Computed values

At the MS2 level, rock-salt RbI in Fm-3m shows a volume per atom of 51.1 A^3/atom. In experiments on RbI (Fm-3m), the volume is 49.47 Å³/atom (diffraction).
At the rigid-ion Morse (force field) level, MgCoO2 in P3m1 (remark: not the ground state) shows a lowest q = 0 optical phonon frequency ν_opt (minus sign if imaginary) of 136.0 cm-1.
At the r²SCAN+rVV10 level, ordered CuS0.5Se0.5 in P-6m2 shows an elastic modulus C44 of -10.27 GPa.
At the HSE06 level, a two-dimensional crystal of Bi3SbTe6 (biaxially strained in plane by -2.4%) shows an EA of 3.80 eV.
At the rSCAN level, V2CSi in R-3m (biaxial ε_∥ = +2.25%, (0001) plane) shows a Fermi-surface average of v_F of 3.018 10⁵ m/s.
At the PBE level, Hf5V4Fe11 in I4/m shows a largest single-site spin moment (m_max) of 2.740 Bohr magnetons.
According to SCAN, CuSn4 in Ccce (under uniaxial strain of -3% in the [010] direction) has a volume per atom of 23.4 A^3/atom.
At the PBE level, a two-dimensional crystal of MoSSe (remark: doubtful) shows an EA of 3.56 eV.
At the LDA level, LuIn2Bi2As in P-6m2 shows a cell parameter a of 4.686 Å, a c lattice constant of 10.95 Å, a D_calc of 7.159 g cm⁻³, an average distance from each atom to its closest neighbor of 2.733 Å, a minimum distance from As to its nearest neighbors of 2.656 Å and a d_max from As to its first coordination shell of 2.706 Å.
According to PBE, Ba2NbSnO6 in P4/mmm (biaxial ε_∥ = +0.75%, (001) plane) has a volume per atom of 15.1 A^3/atom.
According to HSE06@PBE, a two-dimensional crystal of Sn3Se4S2 (uniaxial strain ε_yy = -2%, y in-plane and ⊥ shortest lattice vector) has a calculated electronic band gap of 1.58 eV.
According to MACE-MPA-0 (machine-learned potential), Li2PdI6 in I4/mmm (remark: doubtful: it relaxed to a cell whose proportions differ from the given one's by over 8%) has a volume per atom of 35.6 A^3/atom.
At the PBEsol level, ordered Ge0.5Si0.5O2 in P-421m shows an E_f of -2.29 eV per atom.
According to LDA, GeTi3O8 in R3m has an electron effective mass m* of 1.20 m₀.
At the PBE level, a two-dimensional crystal of MnNiP2S6 (uniaxial Δa/a_0 = +2%, with a the shortest lattice vector) shows a magnetic moment per atom of 0.70 μ_B/atom.
At the rev-vdW-DF2 level, BN in F-43m shows a volume per atom of 5.9 A^3/atom. Measurements on it find a volume of 5.91 Å³/atom (diffraction).
According to PBEsol, ErS2 in P4/nmm has an E_f of -1.69 eV per atom.
According to PBEsol, Ba4Hf3ZrS12 in P-1 (under uniaxial strain of -2% in the [001] direction) has a harmonic mean of the directional hole effective masses of 0.350 m₀, an energy difference ΔE with respect to the unstrained lattice of 3.902 meV per atom and a stress along the uniaxial loading direction (positive for tension) of -2.612 GPa.
At the LDA level, CsCl-type CsI (remark: without LO-TO splitting) shows a highest phonon wavenumber at q = 0 (without LO–TO splitting) of 68 cm-1. Experimentally, it has a highest zone-centre phonon of 63.71 cm⁻¹ (measured phonon dispersion).
According to PET-MAD-S 1.6 (machine-learned potential), AlN in P63/mmc (under uniaxial strain of +0.75% in the [11-20] direction) has an energy difference ΔE with respect to the unstrained lattice of 0.809 meV per atom and a stress along the uniaxial loading direction (positive for tension) of 4.015 GPa.
According to rSCAN, hexagonal Rb3Sb in P63/mmc (+1.2% biaxial strain in the (0001) plane) has a calculated electronic band gap of 0.39 eV. In experiments on unstrained Rb3Sb (β, Fm-3m), the band gap is 1.0 eV.
According to PBEsol, ZrBeSi in P63/mmc has a cell parameter a of 3.712 Å, a c lattice constant of 7.152 Å, a D_calc of 4.993 g cm⁻³, an average distance from each atom to its closest neighbor of 2.359 Å, a minimum distance from Zr to its nearest neighbors of 2.791 Å and a d_max from Zr to its first coordination shell of 2.791 Å. Measurements on it find a = 3.71, c = 7.19 Å (filled NiAs type, X-ray diffraction) and a density of 4.95 g/cm³ (filled NiAs type, X-ray diffraction).
At the PBE level, ordered HgS0.5Te0.5 in P4/mmm shows a volume per atom of 25.6 A^3/atom.
According to RPBE, YAl2GaN4 in Cmmm (biaxial ε_∥ = +4.5%, (010) plane) has a calculated electronic band gap of 1.51 eV.